formula & space group & system & theory & remark & result & lab value \\
\hline
Mo$_{3}$N$_{5}$W$_{2}$ & No. 187 & - & PET-MAD-S 1.6 (machine-learned potential) & - & C$_{44}$ 70.10 GPa; ν (Hill average) 0.336; longitudinal sound speed in the polycrystalline material 6.102 km s⁻¹; transverse elastic wave velocity in the polycrystal 3.032 km s⁻¹; θ$_{D}$^el 468.4 K & - \\
SnGe & P63mc & - & r2SCAN meta-GGA & - & C$_{44}$ 28.76 GPa; ν (Hill average) 0.236; empirical Vickers hardness estimate 5.338 GPa; longitudinal sound speed in the polycrystalline material 4.294 km s⁻¹; transverse elastic wave velocity in the polycrystal 2.524 km s⁻¹; θ$_{D}$^el 272.2 K & - \\
C$_{5}$Si$_{4}$Sn & No. 160 & - & SevenNet-l3i5+D3(BJ) (machine-learned potential) & - & C$_{44}$ 96.49 GPa; ν (Hill average) 0.278; empirical Vickers hardness estimate 17.08 GPa; longitudinal sound speed in the polycrystalline material 9.312 km s⁻¹; transverse elastic wave velocity in the polycrystal 5.161 km s⁻¹; θ$_{D}$^el 760.9 K & - \\
GaGeNb$_{3}$V$_{3}$ & No. 146 & - & PET-OMAD-S (machine-learned potential) & - & C$_{44}$ 63.66 GPa; ν (Hill average) 0.340; longitudinal sound speed in the polycrystalline material 5.399 km s⁻¹; transverse elastic wave velocity in the polycrystal 2.657 km s⁻¹; θ$_{D}$^el 360.7 K & - \\
trigonal Te & - & - & DFT (PBEsol) & - & C$_{44}$ 45.66 GPa; ν (Hill average) 0.235; longitudinal sound speed in the polycrystalline material 3.204 km s⁻¹; transverse elastic wave velocity in the polycrystal 1.885 km s⁻¹; θ$_{D}$^el 195.9 K & C44 31.4 GPa (trigonal, single crystal), Poisson's ratio 0.33 (hexagonal), longitudinal speed of sound 2610 m/s, transverse speed of sound 1.41 km/s (polycrystal, 98% dense, ultrasonic pulse-echo), Debye temperature 153 K (low-temperature value) \\
Co$_{3}$Ge$_{2}$Hf$_{3}$Si & No. 174 & - & MACE-MPA-0 (machine-learned potential) & - & C$_{44}$ 128.9 GPa & - \\
Ag$_{2}$CaPb$_{2}$Zr & No. 189 & - & DFT (PBE) & doubtful & C$_{44}$ 33.69 GPa; ν (Hill average) 0.303; longitudinal sound speed in the polycrystalline material 3.376 km s⁻¹; transverse elastic wave velocity in the polycrystal 1.795 km s⁻¹; θ$_{D}$^el 206.0 K & - \\
CaAl2Si2-type As$_{2}$BaCd$_{2}$ & No. 164 & - & PET-OMat-S (machine-learned potential) & - & C$_{44}$ 21.99 GPa & - \\
Co$_{6}$NbW & No. 187 & - & MACE-MPA-0 (machine-learned potential) & - & C$_{44}$ 88.38 GPa & - \\
Al$_{2}$C$_{2}$Mo$_{3}$Ti & No. 156 & - & MACE-MPA-0 (machine-learned potential) & - & C$_{44}$ 110.2 GPa; ν (Hill average) 0.274; longitudinal sound speed in the polycrystalline material 7.099 km s⁻¹; transverse elastic wave velocity in the polycrystal 3.958 km s⁻¹; θ$_{D}$^el 553.7 K & - \\
In6PN5 & P31m & - & DFT (PBEsol) & doubtful & C$_{44}$ 40.70 GPa; ν (Hill average) 0.329; empirical Vickers hardness estimate 6.944 GPa; longitudinal sound speed in the polycrystalline material 5.265 km s⁻¹; transverse elastic wave velocity in the polycrystal 2.661 km s⁻¹; θ$_{D}$^el 346.6 K & - \\
HgIn2S4 & I-4 & - & PET-OMat-S (machine-learned potential) & - & C$_{44}$ 22.47 GPa; ν (Hill average) 0.260; longitudinal sound speed in the polycrystalline material 3.135 km s⁻¹; transverse elastic wave velocity in the polycrystal 1.786 km s⁻¹; θ$_{D}$^el 196.6 K & - \\
In2AlAs3 & P3m1 & - & PET-OMat-S (machine-learned potential) & - & C$_{44}$ 26.00 GPa; ν (Hill average) 0.270; empirical Vickers hardness estimate 4.374 GPa; longitudinal sound speed in the polycrystalline material 4.357 km s⁻¹; transverse elastic wave velocity in the polycrystal 2.445 km s⁻¹; θ$_{D}$^el 268.4 K & - \\
CuPt-ordered AsIn$_{2}$Sb & No. 160 & - & optB88-vdW & - & C$_{44}$ 17.75 GPa; ν (Hill average) 0.291; empirical Vickers hardness estimate 2.982 GPa; longitudinal sound speed in the polycrystalline material 3.564 km s⁻¹; transverse elastic wave velocity in the polycrystal 1.934 km s⁻¹; θ$_{D}$^el 199.2 K & - \\
As$_{2}$SeTe$_{2}$ & No. 160 & lattice fixed to that of As$_{2}$Te$_{2}$S & PBE+D3(BJ) & doubtful & C$_{44}$ 67.32 GPa; ν (Hill average) 0.257; longitudinal sound speed in the polycrystalline material 4.319 km s⁻¹; transverse elastic wave velocity in the polycrystal 2.472 km s⁻¹; θ$_{D}$^el 283.2 K & - \\
Al$_{2}$NP & No. 156 & - & DFT (PBE) & - & C$_{44}$ 51.98 GPa; ν (Hill average) 0.277; empirical Vickers hardness estimate 8.780 GPa; longitudinal sound speed in the polycrystalline material 8.370 km s⁻¹; transverse elastic wave velocity in the polycrystal 4.646 km s⁻¹; θ$_{D}$^el 621.3 K & - \\
BaCaTi2O6 & P4mm & - & rigid-ion Morse (force field) & doubtful: it relaxed to a cell whose proportions differ from the given one's by over 8% & C$_{44}$ 119.4 GPa; ν (Hill average) 0.280; longitudinal sound speed in the polycrystalline material 7.499 km s⁻¹; transverse elastic wave velocity in the polycrystal 4.144 km s⁻¹; θ$_{D}$^el 598.6 K & - \\
C$_{4}$Pb$_{4}$PtSn & No. 156 & - & PET-OMat-S (machine-learned potential) & - & C$_{44}$ 3.11 GPa; ν (Hill average) 0.389 & - \\
Si$_{3}$Sn & No. 115 & lattice fixed to that of GeSi$_{3}$ & DFT-LDA & - & C$_{44}$ 38.72 GPa & - \\
MgGeO3 & R32 & - & SevenNet-0+D3(BJ) (machine-learned potential) & - & C$_{44}$ 90.34 GPa; ν (Hill average) 0.277; longitudinal sound speed in the polycrystalline material 7.715 km s⁻¹; transverse elastic wave velocity in the polycrystal 4.286 km s⁻¹; θ$_{D}$^el 665.2 K & MgGeO3 (ilmenite structure, R-3): longitudinal speed of sound 7.97 km/s (polycrystal), transverse speed of sound 4.21 km/s (polycrystal) \\
Al$_{2}$In & No. 164 & - & PET-MAD-S 1.6 (machine-learned potential) & - & C$_{44}$ 7.92 GPa; ν (Hill average) 0.418 & - \\
CdFPPb & No. 129 & - & r²SCAN+rVV10+SOC & - & C$_{44}$ -29.99 GPa & - \\
In4SeS3 & P3m1 & - & PET-OMat-S+D3(BJ) (machine-learned potential) & - & C$_{44}$ 9.60 GPa; ν (Hill average) 0.283 & - \\
Al$_{2}$AsSb & No. 115 & lattice fixed to that of Ga$_{2}$AsSb & PET-MAD-S 1.6 (machine-learned potential) & - & C$_{44}$ 44.44 GPa; ν (Hill average) 0.269; longitudinal sound speed in the polycrystalline material 5.115 km s⁻¹; transverse elastic wave velocity in the polycrystal 2.875 km s⁻¹; θ$_{D}$^el 322.4 K & - \\